trigonal Na6 O1 Se5 [P3, trigonal]; MACE-MPA-0 (machine-learned potential) (remark: doubtful); volume: 25.6 Å³ per atom
indium arsenide (InAs), under uniaxial strain of +2% in the [001] direction; PBEsol; volume: 28.4 Å³ per atom; vs experiment: unstrained InAs (F-43m): volume = 27.79 Å³/atom (diffraction)
trigonal intermetallic CoPdNi [P3m1, trigonal], (11-20) plane strained biaxially by -3%; MACE-MPA-0 (machine-learned potential); volume: 12.3 Å³ per atom
orthorhombic zirconium tungsten sulfide (ZrWS2) [Pmm2, orthorhombic], under uniaxial strain of -2% in the [010] direction; PBE; volume: 15.9 Å³ per atom
orthorhombic ordered Sn0.5Si0.5O2 [C2221, orthorhombic], under uniaxial strain of +1.6% in the [100] direction; PBE; volume: 17.6 Å³ per atom
Mg3ZnS4 [Cmmm]; PBE; volume: 17.6 Å³ per atom
willemite-II Si3N4, under uniaxial strain of +1.2% in the [111] direction; PBE; volume: 9.8 Å³ per atom; vs experiment: unstrained Si3N4 (P63/m): volume = 10.40 Å³/atom (295 K, diffraction)
MnPt [P4/mmm], +1% biaxial strain in the (001) plane; PBEsol (remark: doubtful: the run may have ended in a false, metastable or unconverged electronic or spin state); volume: 14.0 Å³ per atom; vs experiment: unstrained MnPt (P4/mmm): volume = 14.66 Å³/atom (diffraction)